Computed values

| Crystal | Space group | System | Method | Energy of Mn⁴⁺'s ²E line [eV] |
|---|---|---|---|---|
| NaBa3SbO6 | No. 167 | ion: Mn4+ | a hybrid's calculation of manganese's light (HSE06 ΔSCF on r2SCAN+U's structure, scaled to measurement) | 1.82 |
| NaNbO(SeO3)2 | No. 36 | - | a hybrid's calculation of manganese's light (HSE06 ΔSCF on r2SCAN+U's structure, scaled to measurement) | 1.79 |
| Mg3ZnGaTaO8 | No. 160 | ion: Mn4+ | a hybrid's calculation of manganese's light (HSE06 ΔSCF on r2SCAN+U's structure, scaled to measurement) | 1.87 |
| ilmenite-type NaNbO3 | - | - | a hybrid's calculation of manganese's light (HSE06 ΔSCF on r2SCAN+U's structure, scaled to measurement) | 1.79 |
| K2ZrO3 | No. 12 | - | a hybrid's calculation of manganese's light (HSE06 ΔSCF on r2SCAN+U's structure, scaled to measurement) | 1.95 |
| beta-Li2TiO3 | C2/c | ion: Mn4+ | a hybrid's calculation of manganese's light (HSE06 ΔSCF on r2SCAN+U's structure, scaled to measurement) | 1.80 |
| monoclinic AlNbO4 | No. 12 | - | a hybrid's calculation of manganese's light (HSE06 ΔSCF on r2SCAN+U's structure, scaled to measurement) | 1.79 |